Cs2MgBr3Cl in Immm | r2SCAN+rVV10 shifted to the HSE06 gap | long-wavelength refractive index: 1.72 | ion-clamped dielectric constant: 2.97 | refractive index at a wavelength of 589 nm: 1.75 | birefringence Δn at long wavelengths: 0.017 | refractive-index anisotropy at 589 nm: 0.019 | νd: 39
FrCoF4 in P-1 | r2SCAN+U shifted to the HSE06 gap | long-wavelength refractive index: 1.57 | ion-clamped dielectric constant: 2.45 | refractive index at a wavelength of 589 nm: 1.59 | birefringence Δn at long wavelengths: 0.079 | refractive-index anisotropy at 589 nm: 0.089 | νd: 36
C9H18N2O3S in P21 | r2SCAN+rVV10 shifted to the HSE06 gap | long-wavelength refractive index: 1.64 | ion-clamped dielectric constant: 2.68 | refractive index at a wavelength of 589 nm: 1.65 | birefringence Δn at long wavelengths: 0.024 | refractive-index anisotropy at 589 nm: 0.023 | νd: 60
La2InGaSe5 in Cmc21 | r2SCAN+rVV10 shifted to the HSE06 gap | long-wavelength refractive index: 2.92 | ion-clamped dielectric constant: 8.51 | refractive index at a wavelength of 589 nm: 3.24 | birefringence Δn at long wavelengths: 0.191 | refractive-index anisotropy at 589 nm: 0.195 | direct absorption edge (α = 1 μm⁻¹): 1.20 eV
HgZnTe2 in P-4m2 | r2SCAN+rVV10 shifted to the HSE06 gap | long-wavelength refractive index: 3.07 | ion-clamped dielectric constant: 9.45 | refractive index at a wavelength of 589 nm: 3.52 | birefringence Δn at long wavelengths: 0.003 | refractive-index anisotropy at 589 nm: 0.034 | direct absorption edge (α = 1 μm⁻¹): 1.02 eV
Cs2WCl2F4 in C2/m | r2SCAN+U+rVV10 shifted to the HSE06 gap | long-wavelength refractive index: 1.69 | ion-clamped dielectric constant: 2.86 | refractive index at a wavelength of 589 nm: 1.72 | birefringence Δn at long wavelengths: 0.115 | refractive-index anisotropy at 589 nm: 0.126 | direct absorption edge (α = 1 μm⁻¹): 3.92 eV
Cs3Rb3VBr8 in R-3m | r2SCAN+U+rVV10 shifted to the HSE06 gap | long-wavelength refractive index: 1.61 | ion-clamped dielectric constant: 2.60 | refractive index at a wavelength of 589 nm: 1.64 | birefringence Δn at long wavelengths: 0.007 | refractive-index anisotropy at 589 nm: 0.008 | νd: 36
RbSc2InS4 in P-6m2 | r2SCAN shifted to the HSE06 gap | long-wavelength refractive index: 2.60 | ion-clamped dielectric constant: 6.75 | refractive index at a wavelength of 589 nm: 2.85 | birefringence Δn at long wavelengths: 0.002 | refractive-index anisotropy at 589 nm: 0.016 | direct absorption edge (α = 1 μm⁻¹): 2.92 eV
Fr2BaNb2O7 in C2/m | r2SCAN shifted to the HSE06 gap | long-wavelength refractive index: 2.06 | ion-clamped dielectric constant: 4.25 | refractive index at a wavelength of 589 nm: 2.11 | birefringence Δn at long wavelengths: 0.098 | refractive-index anisotropy at 589 nm: 0.106 | νd: 27
CaAg2PuCl8 in P2/m | r2SCAN+rVV10 shifted to the HSE06 gap | long-wavelength refractive index: 2.25 | ion-clamped dielectric constant: 5.07 | refractive index at a wavelength of 589 nm: 1.96 | birefringence Δn at long wavelengths: 0.497 | refractive-index anisotropy at 589 nm: 1.487 | direct absorption edge (α = 1 μm⁻¹): 1.16 eV
RbCaYCl6 in P-31c | r2SCAN+rVV10 shifted to the HSE06 gap | long-wavelength refractive index: 1.62 | ion-clamped dielectric constant: 2.62 | refractive index at a wavelength of 589 nm: 1.64 | birefringence Δn at long wavelengths: 0.011 | refractive-index anisotropy at 589 nm: 0.011 | νd: 44
La2CoMnO6 in C2/m | r2SCAN+U shifted to the HSE06 gap | long-wavelength refractive index: 2.44 | ion-clamped dielectric constant: 5.95 | refractive index at a wavelength of 589 nm: 2.65 | birefringence Δn at long wavelengths: 0.071 | refractive-index anisotropy at 589 nm: 0.094 | direct absorption edge (α = 1 μm⁻¹): 3.01 eV; vs experimental value: La2CoMnO6 (monoclinic ordered double perovskite, P21/c): electronic permittivity 4.9 (ceramic, 300 K, infrared reflectivity fit)
MgO in P63mc | r2SCAN shifted to the HSE06 gap | long-wavelength refractive index: 1.64 | ion-clamped dielectric constant: 2.68 | refractive index at a wavelength of 589 nm: 1.66 | birefringence Δn at long wavelengths: 0.006 | refractive-index anisotropy at 589 nm: 0.007 | νd: 43; vs experimental value: MgO (Fm-3m): refractive index 1.7 (at 2200 nm, 298 K); MgO (cubic, Fm-3m): electronic permittivity 2.964
CaBiInCl6 in P-31c | r2SCAN shifted to the HSE06 gap with spin–orbit coupling | long-wavelength refractive index: 1.98 | ion-clamped dielectric constant: 3.92 | refractive index at a wavelength of 589 nm: 2.11 | birefringence Δn at long wavelengths: 0.013 | refractive-index anisotropy at 589 nm: 0.002 | direct absorption edge (α = 1 μm⁻¹): 2.59 eV
K3Bi2TiTe6 in C2/m | r2SCAN+rVV10 shifted to the HSE06 gap | long-wavelength refractive index: 2.97 | ion-clamped dielectric constant: 8.81 | refractive index at a wavelength of 589 nm: 3.24 | birefringence Δn at long wavelengths: 0.575 | refractive-index anisotropy at 589 nm: 0.719 | direct absorption edge (α = 1 μm⁻¹): 1.64 eV
C20H10Br2N2 in C2/c | r2SCAN+rVV10 shifted to the HSE06 gap | long-wavelength refractive index: 2.07 | ion-clamped dielectric constant: 4.30 | refractive index at a wavelength of 589 nm: 2.28 | birefringence Δn at long wavelengths: 0.862 | refractive-index anisotropy at 589 nm: 1.176 | direct absorption edge (α = 1 μm⁻¹): 2.37 eV
Rb2NiAuBr6 in I4/mmm | r2SCAN+U+rVV10 shifted to the HSE06 gap | long-wavelength refractive index: 2.48 | ion-clamped dielectric constant: 6.15 | refractive index at a wavelength of 589 nm: 2.56 | birefringence Δn at long wavelengths: 0.474 | refractive-index anisotropy at 589 nm: 0.425 | direct absorption edge (α = 1 μm⁻¹): 1.50 eV
Cs2PtCl3F in Amm2 | r2SCAN+rVV10 shifted to the HSE06 gap | long-wavelength refractive index: 1.70 | ion-clamped dielectric constant: 2.89 | refractive index at a wavelength of 589 nm: 1.73 | birefringence Δn at long wavelengths: 0.130 | refractive-index anisotropy at 589 nm: 0.141 | νd: 38
RbAuThTe3 in Cmcm | r2SCAN+rVV10 shifted to the HSE06 gap | long-wavelength refractive index: 2.83 | ion-clamped dielectric constant: 7.98 | refractive index at a wavelength of 589 nm: 3.35 | birefringence Δn at long wavelengths: 0.253 | refractive-index anisotropy at 589 nm: 0.317 | direct absorption edge (α = 1 μm⁻¹): 2.01 eV
Li2SrPaBr8 in P-1 | r2SCAN+rVV10 shifted to the HSE06 gap | long-wavelength refractive index: 1.73 | ion-clamped dielectric constant: 3.00 | refractive index at a wavelength of 589 nm: 1.76 | birefringence Δn at long wavelengths: 0.035 | refractive-index anisotropy at 589 nm: 0.038 | νd: 39
Cs2NpBr6 in Fm-3m | r2SCAN+rVV10 shifted to the HSE06 gap | long-wavelength refractive index: 1.82 | ion-clamped dielectric constant: 3.30 | refractive index at a wavelength of 589 nm: 1.86 | νd: 26 | direct absorption edge (α = 1 μm⁻¹): 3.41 eV | calculated excess of the optical onset over the energy gap: 0.17 eV
KAgCeBr6 in P-31c | r2SCAN+rVV10 shifted to the HSE06 gap | long-wavelength refractive index: 1.98 | ion-clamped dielectric constant: 3.92 | refractive index at a wavelength of 589 nm: 2.44 | birefringence Δn at long wavelengths: 0.111 | refractive-index anisotropy at 589 nm: 0.455 | direct absorption edge (α = 1 μm⁻¹): 1.97 eV
Rb2PbP2S6 in R-3m | r2SCAN+rVV10 shifted to the HSE06 gap | long-wavelength refractive index: 2.49 | ion-clamped dielectric constant: 6.22 | refractive index at a wavelength of 589 nm: 2.82 | birefringence Δn at long wavelengths: 0.072 | refractive-index anisotropy at 589 nm: 0.003 | direct absorption edge (α = 1 μm⁻¹): 1.25 eV
Ca2Zr7O16 in R-3 | r2SCAN shifted to the HSE06 gap | long-wavelength refractive index: 2.04 | ion-clamped dielectric constant: 4.17 | refractive index at a wavelength of 589 nm: 2.08 | birefringence Δn at long wavelengths: 0.037 | refractive-index anisotropy at 589 nm: 0.041 | νd: 41
TlS2AtO8 in C2/m | r2SCAN shifted to the HSE06 gap | long-wavelength refractive index: 1.80 | ion-clamped dielectric constant: 3.23 | refractive index at a wavelength of 589 nm: 1.84 | birefringence Δn at long wavelengths: 0.258 | refractive-index anisotropy at 589 nm: 0.293 | νd: 25
Ag4SiS4 in C2 | r2SCAN shifted to the HSE06 gap | long-wavelength refractive index: 2.64 | ion-clamped dielectric constant: 6.96 | refractive index at a wavelength of 589 nm: 2.98 | birefringence Δn at long wavelengths: 0.217 | refractive-index anisotropy at 589 nm: 0.366 | direct absorption edge (α = 1 μm⁻¹): 2.14 eV
CsHBrCl in Ima2 | r2SCAN+rVV10 shifted to the HSE06 gap | long-wavelength refractive index: 1.66 | ion-clamped dielectric constant: 2.75 | refractive index at a wavelength of 589 nm: 1.68 | birefringence Δn at long wavelengths: 0.095 | refractive-index anisotropy at 589 nm: 0.103 | νd: 40
Cs2CdSnCl6 in Fm-3m | r2SCAN+rVV10 shifted to the HSE06 gap | long-wavelength refractive index: 1.93 | ion-clamped dielectric constant: 3.71 | refractive index at a wavelength of 589 nm: 2.02 | νd: 11 | direct absorption edge (α = 1 μm⁻¹): 3.41 eV | calculated excess of the optical onset over the energy gap: 0.82 eV
NiMn3Cr8S16 in R3m | r2SCAN shifted to the HSE06 gap | long-wavelength refractive index: 2.87 | ion-clamped dielectric constant: 8.26 | refractive index at a wavelength of 589 nm: 3.13 | birefringence Δn at long wavelengths: 0.055 | refractive-index anisotropy at 589 nm: 0.463 | direct absorption edge (α = 1 μm⁻¹): 1.73 eV
RbTiF5 in Imma | r2SCAN shifted to the HSE06 gap | long-wavelength refractive index: 1.49 | ion-clamped dielectric constant: 2.22 | refractive index at a wavelength of 589 nm: 1.50 | birefringence Δn at long wavelengths: 0.086 | refractive-index anisotropy at 589 nm: 0.093 | νd: 49
Sr2ErRuO6 in P21/c | r2SCAN shifted to the HSE06 gap | long-wavelength refractive index: 2.22 | ion-clamped dielectric constant: 4.91 | refractive index at a wavelength of 589 nm: 2.36 | birefringence Δn at long wavelengths: 0.024 | refractive-index anisotropy at 589 nm: 0.049 | direct absorption edge (α = 1 μm⁻¹): 2.88 eV
SrLaCuSeS2 in Cmcm | r2SCAN+rVV10 shifted to the HSE06 gap | long-wavelength refractive index: 2.43 | ion-clamped dielectric constant: 5.91 | refractive index at a wavelength of 589 nm: 2.59 | birefringence Δn at long wavelengths: 0.099 | refractive-index anisotropy at 589 nm: 0.116 | direct absorption edge (α = 1 μm⁻¹): 2.75 eV